DFT results

Task: estimate the PBE+U result for Os₂Gd₃Ge₃ in Cmcm, No. 63.
Answer: lattice constant a 4.313 Å, lattice constant b 11.01 Å and lattice constant c 14.06 Å

Q: What does EAM (force field) give for Pt3NiCu8 in Pmmm (+0.75% uniaxial strain along [100])?
A: The volume is 11.8 Å³/atom.

Q: What does rVV10 give for In₅Y₃N₈ in Cmm2, No. 35 ((001)-plane biaxial strain: +2.4%)?
A: The electron effective mass is 0.16 m_e.

Q: What does DFT-PBEsol give for CuPtOSe in R3m, No. 160?
A: The formation energy is -0.14 eV/atom.

Q: What does DFT (LDA) give for CdZnS2 in P3m1?
A: The calculated band gap is 1.26 eV.

Q: What does SevenNet-0 (machine-learned potential) give for Ba₄KP₃O in I4/mcm, No. 140?
A: The lowest optical phonon at the zone centre (negative if imaginary) is 42.76 cm⁻¹.

Q: What does LDA (VWN) give for ZrSiO in P4/nmm?
A: The density of states within about 0.2 eV of the Fermi level is 0.206 states/eV per atom.

Q: What does DFT-PBEsol give for NiPdPtFe in Cmmm, No. 65?
A: The density of states within about 0.2 eV of the Fermi level is 1.032 states/eV per atom, the spin polarisation near the Fermi level is -52.79 % and the largest spin moment on one atom is 3.076 μB.

Q: What does DFT (LDA) give for ReMo₃S₇Se in P3m1, No. 156 ((0001)-plane biaxial strain: +2%)?
A: The largest spin moment on one atom is 0.310 μB.

Q: What does HSE06@PBE give for rubidium bromide in Pm-3m, No. 221 ((001)-plane biaxial strain: -1%)?
A: The calculated band gap is 5.69 eV.
When unstrained RbBr (Fm-3m) is measured, the optical gap is 6.6 eV (lowest absorption peak).

Task: estimate the DFT-PBEsol result for Au₂Li in P-3m1, No. 164.
Answer: volume 15.7 Å³/atom

Task: estimate the DFT-PBE result for Hf₂InCsO₆ in P4/mmm, No. 123 (P = 6 GPa).
Answer: lattice constant a 4.118 Å, lattice constant c 8.106 Å, density 8.466 g/cm³, mean distance to the nearest neighbour 2.188 Å, shortest distance from O to its first shell of neighbours 1.972 Å and longest distance from O to its first shell of neighbours 2.081 Å

Q: What does BLYP give for LiNaAs₂F₁₂ in R-3m, No. 166 (remark: doubtful)?
A: The hole mass (harmonic mean over directions) is 4.890 m_e.

Task: estimate the DFT-PBEsol result for GaSc₂YN₄ in R-3m, No. 166.
Answer: electron effective mass 0.30 m_e

Task: estimate the DFT-PBEsol result for AlGa₃As₄ in Cm, No. 8 (uniaxial [001] strain of +1.5%).
Answer: energy relative to the unstrained cell 1.408 meV/atom and uniaxial stress, positive in tension 1.342 GPa

Q: What does DFT-PBEsol give for HfNb3O8 in I-42m?
A: The density is 7.724 g/cm³, the mean distance to the nearest neighbour is 2.016 Å, the lattice constant a is 4.996 Å, the lattice constant c is 10.08 Å and the mean distance from the Nb site to its 4 nearest neighbours is 2.016 Å.

Task: estimate the DFT-HSE06 result for tungsten disulphide in P6₃/mmc, No. 194 (+2% biaxial strain parallel to (0001), zero out-of-plane strain).
Answer: calculated band gap 1.29 eV
In experiments on unstrained WS2 (2H, P63/mmc), the band gap is 1.3 eV (bulk).

Q: What does DFT-PBEsol give for scandium mononitride in P6₃/mmc, No. 194 (initial structure: P63/mmc)?
A: The volume is 11.2 Å³/atom.
Measurements on ScN (Fm-3m) find a volume of 10.94 Å³/atom (diffraction).

Q: What does DFT-PBE give for AlBiSc₂O₆ in R3, No. 146?
A: The volume is 12.2 Å³/atom.

Q: What does DFT-PBE give for Ag₃KSe₂ in C2/m, No. 12 ((010)-plane biaxial strain: +0.8%)?
A: The calculated band gap is 0.00 eV.
As measured, unstrained Ag3KSe2 (C2/m) has an optical gap of 1.0 eV (roughly, an indirect gap, at an unstated temperature, by UV–vis spectroscopy).

Task: estimate the DFT-r2SCAN result for Mn₅Na₆K₂O₁₀ in Cm, No. 8.
Answer: magnetic moment 0.74 μB/atom

Q: What does EAM (force field) give for CoPtPdAg in Pmmm?
A: The bulk modulus is 206 GPa.

Q: What does DFT (LDA) give for NiPd₄Pt₃Si₈ in Pm, No. 6 (uniaxial [100] strain of +3%)?
A: The density of states within about 0.4 eV of the Fermi level is 0.260 states/eV per atom, the energy relative to the unstrained cell is 7.513 meV/atom and the uniaxial stress, positive in tension is 5.571 GPa.

Task: estimate the MACE-MPA-0 (machine-learned potential) result for L12 InNi₃.
Answer: volume 13.1 Å³/atom

Task: estimate the MACE-MPA-0 (machine-learned potential) result for VZrN₂ in P4/mmm, No. 123.
Answer: bulk modulus 230 GPa

Q: What does WC give for FeAlBi₂O₆ in R3, No. 146 (uniaxial [0001] strain of +3%) (remark: not the ground state)?
A: The volume is 12.0 Å³/atom.

Task: estimate the DFT-PBE result for PtCoNi2Ge2Si2 in Pm (remark: doubtful: it includes the strain energy of another functional's geometry).
Answer: formation energy -0.39 eV/atom

Q: What does DFT-r2SCAN give for WGeSi in Cmmm, No. 65 ((001)-plane biaxial strain: +1.2%)?
A: The density of states within about 0.2 eV of the Fermi level is 0.164 states/eV per atom.

Q: What does DFT-PBE give for MgCdZn2O4 in P3m1 (-1.5% biaxial strain in the (0001) plane)?
A: The hole mass (harmonic mean over directions) is 0.503 m_e, the energy relative to the unstrained cell is 3.459 meV/atom and the mean in-plane stress, positive in tension is -2.780 GPa.

Q: What does DFT-PBEsol give for Al4PAs2Sb in R3m (remark: without LO-TO splitting)?
A: The highest zone-center phonon is 421 cm-1.

Q: What does DFT (LDA) give for a two-dimensional crystal of titania?
A: The mean distance to the nearest neighbour is 1.947 Å, the height between the outermost atoms is 1.908 Å, the lattice constant a is 2.939 Å and the mean distance from the O site to its 3 nearest neighbours is 1.947 Å.

Task: estimate the PBE+D3(BJ) result for Mo₂W₂Se₃Te₅ in Pm, No. 6 ((001)-plane biaxial strain: +0.75%).
Answer: density of states within about 0.4 eV of the Fermi level 0.311 states/eV per atom, energy relative to the unstrained cell 1.440 meV/atom and mean in-plane stress, positive in tension 1.326 GPa